According to PBEsol+D3(BJ), B<sub>4</sub>AsN<sub>3</sub> [P-43m, cubic] has a volume of 7.6 Å³ per atom.

According to PBEsol, ZrNH [F-43m, cubic] has a volume of 10.3 Å³ per atom.

According to r2SCAN, α-Sn has a volume of 35.4 Å³ per atom. Experiment gives it a volume of 34.19 Å³/atom (diffraction).

At the PET-OMAD-S (machine-learned potential) level, Al<sub>6</sub>P<sub>3</sub>AsSb<sub>2</sub> [P3m1, trigonal] shows a volume of 23.5 Å³ per atom.

At the r2SCAN level, AcNaSbH [P-6m2, hexagonal] (+1% uniaxial strain along [0001]) shows a volume of 23.9 Å³ per atom.

At the PET-OMat-S (machine-learned potential) level, KCl [P63/mmc] shows a volume of 39.9 Å³ per atom. In experiments on KCl (Fm-3m), the volume is 31.08 Å³/atom (298 K, diffraction).

According to r2SCAN+rVV10+SOC, Ga<sub>2</sub>Cu<sub>2</sub>TeS<sub>3</sub> [C2, monoclinic] has a volume of 20.3 Å³ per atom.

At the SOGGA level, Zn<sub>2</sub>TeSe [P-4m2, tetragonal] shows a volume of 24.8 Å³ per atom.

At the optPBE-vdW level, InCdTi<sub>10</sub> [C2/m, monoclinic] shows a volume of 17.9 Å³ per atom.

According to r2SCAN, TiCo5 [P-62m] (remark: doubtful) has a volume of 11.3 Å³ per atom.

At the r2SCAN level, P<sub>2</sub>Te<sub>5</sub> [Fdd2, orthorhombic] (remark: doubtful: it relaxed to a cell whose proportions differ from the given one's by over 8%) shows a volume of 43.3 Å³ per atom.

At the TM level, B<sub>4</sub>PAsSb<sub>2</sub> [I-42m, tetragonal] shows a volume of 14.9 Å³ per atom.

At the HSE06+D3(BJ) level, Co2AsPO8 [P-1] shows a volume of 9.6 Å³ per atom.

At the PET-OMat-S (machine-learned potential) level, BaO<sub>2</sub> [Cmcm, orthorhombic] (remark: doubtful: it relaxed to a cell whose proportions differ from the given one's by over 8%) shows a volume of 21.8 Å³ per atom. Experimentally, BaO2 (I4/mmm) has a volume of 16.52 Å³/atom (diffraction).

At the HSE06+D3(BJ) level, SnMoS4 [Pm] shows a volume of 19.2 Å³ per atom.

According to HISS, AgSrO<sub>2</sub> [P4/mmm, tetragonal] (+0.8% uniaxial strain along [001]) has a volume of 14.7 Å³ per atom.